Simulation summary

formula  symmetry  system  theory  remark  result  lab value
titanium vanadium aluminum nitride (Ti2V2AlN3)  P6_3/mmc, #194  S dopant on a N site (next to 6 Ti), 5.56% S-doped  r²SCAN  -  density of states within about 0.4 eV of the Fermi level 0.541 states/eV per atom  -
TaNb2Ge2  P4/mbm  -  GGA-PBEsol  -  formation energy -0.47 eV per atom  -
copper aluminum fluoride (CuAlF6)  R-3, #148  neutral vacancy on the Cu sublattice, 32-atom cell, chemical potentials of the pure elements  GGA-PBEsol  -  formation energy 8.58 eV  -
magnesium zinc aluminum germanide (Mg3ZnAl3Ge2)  P-62m, #189  -  GGA-PBEsol  -  volume 17.9 Å³ per atom  -
AgAu2InMg2Y3  Amm2, #38  (110) face, thickness t = 3.8 Å  HSE06  -  calculated band gap 0.00 eV  -
CNTiW  P3, #143  neutral vacancy on the Ti sublattice (site 1 of 3), 36-atom cell, chemical potentials of the pure elements  r2SCAN+D3(BJ)-ATM+SOC  doubtful: it includes the strain energy of another functional's geometry  formation energy 7.11 eV  -
strontium iridium silver germanide (Sr2Ir3AgGe4)  C222, #21  -  r²SCAN  -  lattice constant a 6.181 Å; lattice constant b 6.184 Å; lattice constant c 10.17 Å  -
AgAlS2 (silver aluminum disulfide)  P3m1, #156  Ta dopant on an Ag site, 1-in-9 replacement  HISS  -  calculated widest gap near the Fermi level 1.169 eV; calculated gap between filled and empty levels 0.000 eV; net spin moment of the cell 4 μB; largest spin moment on one atom 1.638 μB  AgAlS2 (I-42d): band gap = 3.19 eV (the energy of the direct band-edge exciton, at 300 K, by thermoreflectance spectroscopy, on a single crystal)
CSbTi6  R-3, #148  Bi dopant on a Sb site, 1-in-4 replacement  r²SCAN  -  density of states within about 0.4 eV of the Fermi level 0.723 states/eV per atom  -
Pb2CdTe3  Immm  (001) surface, 13.2 Å film  HISS  -  electron affinity 3.80 eV  -
HfO6SiSn2  R3, #146  -  rVV10  -  bulk modulus 46 GPa  -
ytterbium ruthenium phosphide (YbRu2P2)  I4/mmm, #139  neutral vacancy on the Yb sublattice, 25-atom cell, chemical potentials of the pure elements  GGA-PBEsol  -  formation energy 3.52 eV  -
UOTe (uranium oxide telluride)  P4/nmm, #129  Cl dopant on an O site, 1-in-8 replacement  r²SCAN  -  net spin moment of the cell 17.01 μB; largest spin moment on one atom 2.201 μB  -
cubic perovskite caesium calcium hydride  -  neutral vacancy on the Ca sublattice, 40 atoms/cell  r2SCAN+D4  -  net spin moment of the cell 2 μB; largest spin moment on one atom 0.128 μB  -
cesium uranium copper selenide (CsUCuSe3)  Cmcm, #63  neutral vacancy on the Se sublattice (4-fold site), 36-atom cell, chemical potentials of the pure elements  SevenNet-l3i5 (machine-learned potential)  -  formation energy 2.94 eV  -
Ta2NbRu3  P4/mmm  (110) surface, 4.3 Å film  r²SCAN  -  surface energy 2.46 J/m²  -
La-Co-Al compound LaCoAl  P2_1/c, #14  -  r2SCAN+rVV10  -  formation energy -0.30 eV per atom  -
ordered Zn0.375Hg0.625Se0.5Te0.5  Cm, #8  -  Stillinger-Weber (force field)  -  transverse speed of sound in a polycrystal 1.627 km/s; elastic Debye temperature 177.6 K  -
BaSi2 (barium silicide)  P6/mmm, #191  Cs dopant on a Ba site, 1-in-12 replacement  HSE06  -  density of states within about 0.4 eV of the Fermi level 0.435 states/eV per atom  -
BaPdNiZn  R3m  La substituting for Ba, 1 in 8  r²SCAN  -  lattice constant a 4.341 Å; lattice constant c 16.09 Å; mean distance from the doped site to its 14 nearest neighbours 3.396 Å; change in volume per atom -1.868 %  -
chalcopyrite silver aluminum diselenide  I-42d, #122  P dopant on an Al site, 1-in-8 replacement  PET-OMat-S (machine-learned potential)  -  substitution energy 3.30 eV  -
ordered Sn0.0625Ge0.9375  Cm, #8  neutral interstitial Li, supercell size: 48 atoms, chemical potential limit: Sn-rich  HSE06  doubtful: it includes the strain energy of another functional's geometry  formation energy 0.26 eV  -
kesterite copper zinc tin selenide  -  Rh dopant on a Cu site (site 2 of 2), 1-in-10 replacement  r2SCAN+D3(BJ)  -  calculated gap between filled and empty levels 0.000 eV  -
Pd-Pt-Zn-Cd compound Pd3PtZnCd  I4/mmm, #139  -  r²SCAN  -  density of states within about 0.4 eV of the Fermi level 0.659 states/eV per atom; shear modulus (Hill average) 52.22 GPa; Young's modulus (Hill average) 141.8 GPa; Poisson's ratio (Hill average) 0.357; longitudinal speed of sound in a polycrystal 4.336 km/s; transverse speed of sound in a polycrystal 2.042 km/s  -
AgCdCuGeSe4  I-4, #82  Ga dopant on a Cd site, 1-in-4 replacement  GGA-PBEsol  -  calculated gap between filled and empty levels 0.000 eV  -
ordered Ga0.7Al0.3  P-1, #2  Ge dopant on a Ga site (site 4 of 4), 1-in-28 replacement  GGA-PBEsol  doubtful: the cells may differ in a second way, such as a distortion that only some of them made, so their differences needn't come from the stated change  lattice constant a 2.907 Å; lattice constant b 5.783 Å; lattice constant c 10.48 Å; mean distance from the doped site to its 12 nearest neighbours 2.916 Å; change in volume per atom 0.824 %  -
La2Rh4AuAs3  P-4m2  -  r²SCAN  -  lattice constant a 4.242 Å; lattice constant c 10.51 Å  -
Mg-Zr-Ni compound MgZr3Ni8  Cm, #8  neutral vacancy on the Zr sublattice (next to 3 Mg, 12 Ni and 1 Zr), 36-atom cell, chemical potentials of the pure elements  HSE06  doubtful: it includes the strain energy of another functional's geometry  formation energy 1.50 eV  -
Zr5Pb3Sb  P63/mcm  Mg substituting for Pb, 1 in 12  HSE06  -  density of states within about 0.4 eV of the Fermi level 0.439 states/eV per atom  -
scandium silver chromium oxide (ScAgCr2O8)  I-4m2, #119  -  GGA-PBEsol  -  volume 12.2 Å³ per atom  -
Zr-Cu-Ga compound ZrCu2Ga  Fm-3m, #225  (110) face, thickness t = 4.3 Å  rev-vdW-DF2  -  density of states within about 0.2 eV of the Fermi level 0.787 states/eV per atom  -
yttrium gallium aluminum nitride (YGaAl2N4)  Pm, #6  Pb dopant on a Ga site, 1-in-4 replacement  DD-PBE0  -  calculated widest gap near the Fermi level 1.072 eV; calculated gap between filled and empty levels 1.055 eV; net spin moment of the cell 1 μB; largest spin moment on one atom 0.208 μB  -